Within r²SCAN, Ga2Ni3Fe (P-3m1) is found to have a volume of 12 Å³/atom.
NaLaCu2P2 (P-3m1) was studied in r²SCAN, where its volume equals 19 Å³/atom.
AlMnCl5 (C2/c) was studied in r2SCAN+U+rVV10, where its volume equals 26 Å³/atom.
Ir12Fe3V (P4/mmm) was studied in r²SCAN, where its volume equals 14 Å³/atom.
CaGe(SO4)3 (R3c) was studied in r²SCAN, where its volume equals 13 Å³/atom.
NiCo5Mn6 (Immm) was studied in r²SCAN, where its volume equals 12 Å³/atom.
Within r²SCAN, Zn3NaRbO4 (Cm) is found to have a volume of 14 Å³/atom.
Nd2MoO10Se2 (P-1) was studied in r²SCAN, where its volume equals 15 Å³/atom. As measured, it has a volume of 14.46 Å³/atom (293 K, diffraction).
Within r²SCAN, Sr3Cu2Si2 (C2/m) is found to have a volume of 26 Å³/atom.
Within r2SCAN+U, Ra2SrPuO6 (P21/c) is found to have a volume of 18 Å³/atom.
CuY2B4O10 (P2_1/c) was studied in r2SCAN+U, where its volume equals 9 Å³/atom.
Within r2SCAN+rVV10, PuTm3Cs3S8 (R-3m) is found to have a volume of 29 Å³/atom.
Within r²SCAN, Sc5Gd3O12 (Ia-3d) is found to have a volume of 13 Å³/atom.
Zn2Pt3Ti3 (Immm) was studied in r²SCAN, where its volume equals 15 Å³/atom.
Within r²SCAN, In2Fe3S2 (R-3m) is found to have a volume of 17 Å³/atom.
Within r²SCAN, AgY3Ca3S8 (R-3m) is found to have a volume of 23 Å³/atom.
NbOsSb (F-43m) was studied in r²SCAN, where its volume equals 20 Å³/atom.
Zn3RhHf (P2_1/m) was studied in r²SCAN, where its volume equals 15 Å³/atom.
YNi4In6 (I-42m) was studied in r²SCAN, where its volume equals 19 Å³/atom.
Within r2SCAN+rVV10, Ba2LiN (P4_2/nmc) is found to have a volume of 32 Å³/atom.
Within r²SCAN, BiNbTi6 (Amm2) is found to have a volume of 18 Å³/atom.
EuCs2I4 (I4/mmm) was studied in r2SCAN+rVV10, where its volume equals 53 Å³/atom.
Ti3MoRu (Cmcm) was studied in r²SCAN, where its volume equals 16 Å³/atom.
Within r²SCAN, Co4La3Si4 (Immm) is found to have a volume of 18 Å³/atom.
Within r²SCAN, TiMo (Cmmm) is found to have a volume of 16 Å³/atom.
CoLa4C (P2/m) was studied in r2SCAN+rVV10, where its volume equals 29 Å³/atom.
Zn15Ni (P-6m2) was studied in r²SCAN, where its volume equals 14 Å³/atom.
Within r²SCAN, PbScO5As (C2/c) is found to have a volume of 14 Å³/atom.
GaIn2Co2Sc5 (P4/mbm) was studied in r²SCAN, where its volume equals 19 Å³/atom.
Y2ZrNi2 (Immm) was studied in r²SCAN, where its volume equals 21 Å³/atom.
Within r²SCAN, MgRh4Zn2Ga (P4/mmm) is found to have a volume of 14 Å³/atom.
Sn2Ni5Ba (Immm) was studied in r²SCAN, where its volume equals 17 Å³/atom.